First-principles data

[PBEsol+D3] BaCaAuSb (F-43m): electron effective mass m* = 0.12 m_0
[MGGAC] Ba2 In1 O6 Ru1 (Fm-3m, cubic), +1.5% isotropic strain within the (111) plane (remark: not the ground state): highest spin moment of any atom = 2.139 μ_B
[PET-MAD-S 1.6 (machine-learned potential)] Fr1 I6 In1 Lu1 Rb1 (F-43m, cubic): cell volume per atom = 48.6 A^3/atom
[DFT-r2SCAN] Ag2 Al2 Ba1 Mg1 (P-3m1, trigonal): cell volume per atom = 24.1 A^3/atom
[optB88-vdW] Ir1 N2 Sn1 Sr2 (Pmmm, orthorhombic): DOS within ~0.2 eV of E_F = 0.262 states/eV per atom
[DFT-HSE06] In1 O2 Ti4 Zn1 (P-6m2, hexagonal): cell volume per atom = 13.5 A^3/atom
[r2SCAN+SOC] Al5 Rh1 (I4/mcm, tetragonal): DOS within ~0.4 eV of E_F = 0.289 states/eV per atom
[DFT (LDA)] La2 Te1 Ti1 (R-3m, rhombohedral) (remark: not the ground state): DOS within ~0.2 eV of E_F = 1.678 states/eV per atom, mean Fermi velocity ⟨v_F⟩ = 1.564 10⁵ m/s, spin polarisation of the electronic states near the Fermi level = 59.33 %, highest spin moment of any atom = 1.163 μ_B
[DFT (LDA)] As4 Be1 Ge2 Mg1 (I-4, tetragonal), using the MgBeSi₂As₄ cell parameters: theoretical minimum direct energy gap = 0.826 eV
[DFT-HSE06] C2 Co1 Lu1 (Amm2, orthorhombic), +2.25% shear, axes [001] and [010]: theoretical band gap E_g = 0.00 eV [measured: unstrained C2 Co1 Lu1 (Amm2): band gap 0 eV (a metal, no gap)]
[DD-r2SCANH] Br1 F4 I3 Pb4 (I4mm, tetragonal): theoretical minimum direct energy gap = 3.368 eV
[DFT-HSE06] Cu1 In5 (P-3m1, trigonal): cell volume per atom = 23.9 A^3/atom
[DFT-PBEsol] C40 CrSi₂, 10 GPa (remark: without LO-TO splitting): highest-frequency Γ mode without LO–TO splitting = 515 cm^-1 [measured: CrSi2 (P6222): highest zone-centre phonon 456 cm⁻¹ (the highest Raman-active mode, at 295 K, by Raman spectroscopy, on a single crystal)]
[DFT-PBEsol] In2 N3 Sc1 (P-3m1, trigonal) (remark: doubtful): ε(0) = 39.8
[PET-OMat-S (machine-learned potential)] C5 Si4 Ti1 (Imm2, orthorhombic): cell volume per atom = 11.1 A^3/atom
[DFT-HSE06] Cu1 Nb1 Ni6 (Cmmm, orthorhombic), -3% isotropic strain within the (001) plane: lowest ω_opt(Γ) (< 0 if imaginary) = 85.47 cm^-1
[optB88-vdW] W2RuAg (Cmmm): cell volume per atom = 15.5 A^3/atom
[r2SCAN+D3(BJ)-ATM] Ag2 Ge1 Hg1 Se2 Te2 (Fmm2, orthorhombic), uniaxial strain ∥ [100]: -3%: theoretical band gap E_g = 0.00 eV
[MACE-MPA-0 (machine-learned potential)] Co9 Ta1 Ti2 (P-3m1, trigonal): G_H = 87.96 GPa, Hill-averaged Young's modulus = 230.5 GPa, maximum phonon frequency at Γ (simulation cell) = 280.0 cm^-1, ν_VRH = 0.310, longitudinal sound velocity v_l (polycrystalline) = 5.829 km s⁻¹, aggregate shear-wave velocity V_S = 3.057 km s⁻¹
[DFT-HSE06] Zn3Al (R-3m): lowest ω_opt(Γ) (< 0 if imaginary) = 67.79 cm^-1
[DFT-PBEsol] Al1 Cu2 In1 Se2 Te2 (P1, triclinic): E_form = -0.37 eV per atom
[GFN1-xTB (tight binding)] PtS (P42/mmc), -4.5% biaxial strain in the (100) plane (remark: without LO-TO splitting): highest-frequency Γ mode without LO–TO splitting = 405 cm^-1
[PBEsol+U+SOC] F6 Mn1 Zn1 (R-3, rhombohedral): highest spin moment of any atom = 2.957 μ_B, largest magnitude of the atomic orbital moment μ_L = 0.027 μ_B
[DFT-r2SCAN] Bi2 Cl1 O4 Sm1 (P4/mmm, tetragonal) (remark: doubtful: the cell isn't fully relaxed; without LO-TO splitting): highest-frequency Γ mode without LO–TO splitting = 531 cm^-1